| formula | symmetry | case | theory | remark | result | observed |
|---|---|---|---|---|---|---|
| cinnabar (HgS) | P3221 | Sb substituting for Hg, 1 in 12 | HSE06+D3(BJ) | - | theoretical largest energy gap near the Fermi level 0.714 eV; theoretical ε(lowest unoccupied) − ε(highest occupied) 0.000 eV | undoped HgS (cinnabar (alpha), P3121): band gap 2.1 eV (direct) |
| La₂ZnPtO₆ | No. 12 | Li at the Zn position, 1 in 4 | WC | - | theoretical largest energy gap near the Fermi level 1.709 eV; theoretical ε(lowest unoccupied) − ε(highest occupied) 0.000 eV | - |
| 2H beta-CuCNS | - | Bi at the Cu position, 1 in 8 | HSE06 | - | theoretical largest energy gap near the Fermi level 1.493 eV; theoretical ε(lowest unoccupied) − ε(highest occupied) 1.493 eV | undoped CuCNS (P63mc): band gap 3.6 eV |
| Rb3KZn2Ge2 | Pm | neutral H interstitial, 32-atom cell | AM05 | - | theoretical largest energy gap near the Fermi level 0.327 eV; theoretical ε(lowest unoccupied) − ε(highest occupied) 0.000 eV | - |
| PbHfO₃ | No. 2 | F at the O position (next to 3 Hf), 1 in 18 | BEEF-vdW | - | theoretical largest energy gap near the Fermi level 2.424 eV; theoretical ε(lowest unoccupied) − ε(highest occupied) 0.000 eV | undoped PbHfO3 (perovskite, Pbam): band gap 3.4 eV (optical measurement) |
| ordered Cd₀.₇₅Zn₀.₂₅Se | No. 215 | Li at the Zn position, 1 in 4 | LDA | - | theoretical largest energy gap near the Fermi level 0.906 eV; theoretical ε(lowest unoccupied) − ε(highest occupied) 0.000 eV | - |
| HgIn₂Se₂Te₂ | No. 5 | Al at the In position (site 1 of 2), 1 in 10 | HSE12s | - | theoretical largest energy gap near the Fermi level 1.344 eV; theoretical ε(lowest unoccupied) − ε(highest occupied) 1.344 eV | - |
| SrSnO₃ | No. 74 | Ge at the Sn position, 1 in 6 | DD-RSH-CAM | - | theoretical largest energy gap near the Fermi level 4.743 eV; theoretical ε(lowest unoccupied) − ε(highest occupied) 4.743 eV | undoped SrSnO3 (Pnma): band gap 4.0 eV (approximate value) |
| BiTeO₄ | No. 9 | neutral Bi-on-Te antisite defect (6-fold site), 24-atom cell | LAK | - | theoretical largest energy gap near the Fermi level 1.787 eV; theoretical ε(lowest unoccupied) − ε(highest occupied) 0.000 eV | - |
| RbYIn₂I₆ | No. 146 | neutral Y self-interstitial, 30-atom cell | r²SCANh | - | theoretical largest energy gap near the Fermi level 1.148 eV; theoretical ε(lowest unoccupied) − ε(highest occupied) 1.012 eV; M_tot per cell 1 μ_B; highest spin magnetic moment among all atomic sites 0.297 μ_B | - |
| Ca₅MgS₆ | No. 12 | neutral O in an interstitial position, 36-atom cell | PBEsol | - | theoretical largest energy gap near the Fermi level 2.344 eV; theoretical ε(lowest unoccupied) − ε(highest occupied) 2.344 eV | - |
| SrTeO₄ | No. 88 | neutral Sr vacancy, 24-atom cell | HSE06 | doubtful | theoretical largest energy gap near the Fermi level 1.783 eV | - |
| YRhH₆ | No. 166 | - | PBEsol | - | theoretical largest energy gap near the Fermi level 0.888 eV; theoretical ε(lowest unoccupied) − ε(highest occupied) 0.888 eV | - |
| hexagonal WO₃ | No. 193 | N at the O position (next to 1 W), 1 in 18 | PBE0 | - | theoretical largest energy gap near the Fermi level 2.132 eV; theoretical ε(lowest unoccupied) − ε(highest occupied) 2.132 eV; M_tot per cell 1 μ_B; highest spin magnetic moment among all atomic sites 0.628 μ_B | undoped WO3 (P21/c): band gap 2.8 eV (approximate) |
| scheelite-type SrMoO4 | I41/a | Mg substituting for Mo, 1 in 4 | HSE06 | doubtful | theoretical largest energy gap near the Fermi level 2.971 eV | - |
| AgIn₃P₂Te₂ | No. 115 | - | HSE06 | - | theoretical largest energy gap near the Fermi level 0.703 eV; theoretical ε(lowest unoccupied) − ε(highest occupied) 0.703 eV | - |
| Zn₂NBr | No. 33 | - | HSE06 | - | theoretical largest energy gap near the Fermi level 3.393 eV; theoretical ε(lowest unoccupied) − ε(highest occupied) 3.393 eV | band gap 3.28 eV |
| BaCdS₂ | No. 62 | Tl at the Cd position, 1 in 8 | HSE06 | - | theoretical largest energy gap near the Fermi level 1.230 eV; theoretical ε(lowest unoccupied) − ε(highest occupied) 0.000 eV | - |
| InVO₄-I | - | P at the O position (site 1 of 5), 1 in 32 | r2SCAN | - | theoretical largest energy gap near the Fermi level 1.809 eV; theoretical ε(lowest unoccupied) − ε(highest occupied) 0.662 eV | - |
| Cd₄Hg₃Te₇ | No. 44 | neutral Cd vacancy (site 3 of 4), 28-atom cell | HSE06 | - | theoretical largest energy gap near the Fermi level 0.704 eV; theoretical ε(lowest unoccupied) − ε(highest occupied) 0.000 eV | - |
| Sn₃Pt₂S₁₀ | No. 12 | As at the S position (site 1 of 5), 1 in 30 | HSE06+D3(BJ) | - | theoretical largest energy gap near the Fermi level 1.068 eV; theoretical ε(lowest unoccupied) − ε(highest occupied) 0.453 eV; M_tot per cell 1 μ_B; highest spin magnetic moment among all atomic sites 0.360 μ_B | - |
| Ca₂TeF₂ | No. 139 | La at the Ca position, 1 in 10 | HSE06 | - | theoretical largest energy gap near the Fermi level 1.749 eV; theoretical ε(lowest unoccupied) − ε(highest occupied) 0.834 eV; M_tot per cell 1 μ_B; highest spin magnetic moment among all atomic sites 0.213 μ_B | - |
| Sr3BeN2O | P4/mmm | Ga substituting for Be, 1 in 4 | r2SCAN | - | theoretical largest energy gap near the Fermi level 1.002 eV; theoretical ε(lowest unoccupied) − ε(highest occupied) 0.000 eV | - |
| Na₂YScSe₄ | No. 10 | S at the Se position (next to 3 Na, 2 Sc and 1 Y), 12.5% S | HSE06 | - | theoretical largest energy gap near the Fermi level 2.436 eV; theoretical ε(lowest unoccupied) − ε(highest occupied) 2.436 eV | - |
| monoclinic Ba₂CoSi₂O₇ | - | N at the O position (site 2 of 4), 1 in 28 | PBEsol | doubtful | theoretical largest energy gap near the Fermi level 0.548 eV | - |
| glaserite-type Rb₃LuP₂O₈ | - | neutral Rb vacancy (7-fold site), 42-atom cell | DD-RSH-CAM | doubtful: the run may have ended in a false, metastable or unconverged electronic or spin state | theoretical largest energy gap near the Fermi level 7.453 eV; theoretical ε(lowest unoccupied) − ε(highest occupied) 0.000 eV; highest spin magnetic moment among all atomic sites 0.188 μ_B | - |
| MgGaAlO4 | Cm | - | r2SCAN | - | theoretical largest energy gap near the Fermi level 4.383 eV; theoretical ε(lowest unoccupied) − ε(highest occupied) 4.383 eV | - |
| Ga18TeSe11S6 | P31m | - | BEEF-vdW | - | theoretical largest energy gap near the Fermi level 1.022 eV; theoretical ε(lowest unoccupied) − ε(highest occupied) 1.022 eV | - |
| In₅AlP₄As₂ | No. 6 | Hg at the Al position, 1 in 4 | HSE06 | - | theoretical largest energy gap near the Fermi level 1.165 eV; theoretical ε(lowest unoccupied) − ε(highest occupied) 0.000 eV | - |
| Cu₂MnSiSe₄ | No. 121 | neutral Li in an interstitial position, 32-atom cell | r²SCANh | doubtful: the moment doesn't fit the electron count, so bands are partly filled on this k-mesh | theoretical largest energy gap near the Fermi level 1.124 eV; theoretical ε(lowest unoccupied) − ε(highest occupied) 0.000 eV; M_tot per cell 19.25 μ_B; highest spin magnetic moment among all atomic sites 4.400 μ_B | - |
| S₄O₁₅I₂ | No. 1 | - | HSE06+D3(BJ) | - | theoretical largest energy gap near the Fermi level 3.912 eV; theoretical ε(lowest unoccupied) − ε(highest occupied) 3.912 eV | - |
| orthorhombic-II HfO₂ | - | W at the Hf position, 1 in 8 | r2SCAN | - | theoretical largest energy gap near the Fermi level 2.045 eV; theoretical ε(lowest unoccupied) − ε(highest occupied) 1.227 eV | undoped HfO2 (phase not stated): band gap 5.8 eV (approximate) |